Crystal; Symmetry; System; experimental value; Functional; Remark; Result
Mo1 Se4 W1; No. 59; -; Mo1 Se4 W1 (alloy, P63/mmc): smallest direct gap 1.6 eV (80 K, reflectance); GFN1-xTB (tight binding); -; theoretical minimum vertical band gap 1.379 eV
Ag1 As1 Cl1 Ga1; No. 24; -; -; DFT-PBE; doubtful; hole eff. mass (directional harmonic avg.) 0.446 m₀
Nb1 Si4 Zr1; No. 22; -; -; DFT-PBEsol; -; density of states N(E) averaged over approximately EF ± 0.2 eV 0.222 states/eV per atom
half-Heusler TiPtGe; F-43m; -; -; DFT-PBEsol; -; formation enthalpy -0.90 eV atom⁻¹
BiOBr (bismuth oxide bromide); No. 62; -; -; r²SCAN+D3(BJ); without LO-TO splitting; ω_max(Γ) 496 cm^-1
S3 Se1 Sn4 Te4; No. 156; -; -; revPBE+D3(BJ); -; theoretical VBM–CBM gap 0.00 eV
tetragonal hafnia; -; -; -; GLLB-SC; -; electron effective mass 1.01 m₀
Ba2 Nb1 O6 Sc1; No. 123; -0.8% biaxial strain parallel to (001); -; DFT-r2SCAN; -; "strain-induced change in total energy 2.288 meV/atom; mean in-plane normal stress in the tension-positive convention -2.938 GPa"
F1 Hg2 P1; No. 160; at a pressure of 1.5 GPa; -; DFT-PBE; -; cell volume per atom 24.0 A^3/atom
ScAlO₃ (scandium aluminate); No. 167; at a pressure of 10 GPa; -; PBEsol0; -; theoretical minimum vertical band gap 6.611 eV
Fe1 S2 Se2 Ti2; No. 12; at a pressure of 5 GPa; -; DFT-PBE; -; cell volume per atom 15.8 A^3/atom
C2 Ta1 W1; No. 123; -; -; DFT-PBEsol; -; "density of states N(E) averaged over approximately EF ± 0.2 eV 0.394 states/eV per atom; mean carrier speed at the Fermi energy 8.393 10⁵ m/s; Voigt–Reuss–Hill shear modulus 216.6 GPa; Hill Young's modulus EH 543.0 GPa; elastic stiffness constant C11 642.3 GPa; elastic stiffness constant C12 350.9 GPa"
c-boron nitride; -; +2.4% uniaxial deformation along [110]; -; MACE-MPA-0+D3(BJ) (machine-learned potential); -; "strain-induced change in total energy 7.584 meV/atom; uniaxial stress σ (positive in tension) 17.47 GPa"
Al2NP; P3m1; at 15 GPa; -; DFT (LDA); -; wavenumber of the lowest-lying optical phonon at the Brillouin zone centre (negative if imaginary) 131.3 cm^-1
Mo1 Si1 Zr1; No. 189; -; -; TPSS; doubtful: it includes the strain energy of another functional's geometry; formation enthalpy -0.68 eV atom⁻¹
rock-salt SrSe; Fm-3m; -1.2% uniaxial strain along [001]; unstrained SrSe (Fm-3m): volume 30.23 Å³/atom (diffraction); DFT-PBEsol; -; cell volume per atom 29.5 A^3/atom
Nb1 O6 Ru1 Sr2; No. 87; -3% biaxial strain parallel to (001); -; DFT-PBE; -; lattice strain perpendicular to the (001) planes 2.433 %
ZrSnGeSi3N8; R3m; -; -; DFT-PBEsol; -; hole eff. mass (directional harmonic avg.) 0.530 m₀
Al1 As3 Ga2; No. 44; +1.5% biaxial strain parallel to (001); -; GFN1-xTB (tight binding); -; wavenumber of the lowest-lying optical phonon at the Brillouin zone centre (negative if imaginary) 62.82 cm^-1
Ru3 Ta1 Ti2; No. 123; -; -; PET-OMAD-S (machine-learned potential); -; B0 219 GPa
ZnPb; Pmma; -; -; DFT-PBE; without LO-TO splitting; ω_max(Γ) 141 cm^-1
Mo1 S7 Te1 W3; -; 2D slab, -1.2% equibiaxial in-plane strain; -; DFT-r2SCAN; doubtful; ionization energy 5.40 eV
La2 Ni1 S6 Si1; No. 123; at a pressure of 10 GPa; -; PET-OMat-S (machine-learned potential); -; cell volume per atom 17.6 A^3/atom
thiospinel copper cobalt sulfide; -; -; a = 9.477 Å (cubic), density 4.85 g/cm³ (carrollite, mineral, given as specific gravity); DFT-PBEsol; -; "cell parameter a 9.328 Å; D_calc 5.069 g/cm3; average nearest-neighbour interatomic distance 2.221 Å; shortest Co–neighbor distance in the first coordination shell 2.220 Å; longest Co–neighbour distance in the first coordination sphere 2.220 Å"